tetragonal CrMn31N32 (I4/mmm) | r²SCAN | crystal density 6.22 g/cm^3 | energy relative to competing phases 2 meV/atom | cohesive energy 4.61 eV atom⁻¹ | density of states at the Fermi energy 0.30 per eV per atom
trigonal ordered Mg0.5Zn0.5O (P3m1), point defect Ag_Mg | the study of a defect in HSE06 (with r²SCAN's lattice and size correction) | HSE06 donor charge transition level below the conduction band minimum 3.08 eV | E_A − E_VBM of the defect (HSE06) 1.45 eV | HSE06 trap depth of the deepest defect level, relative to the nearest band edge 1.45 eV
γ-Zn8Au5 | r²SCAN | average volume per atom 15 A^3/atom; vs experimental value: volume 15.32 Å³/atom (diffraction)
InHf3N2 (P63/mmc) | DFT-LDA | modulus of elasticity in shear 116 GPa | Young modulus 292 GPa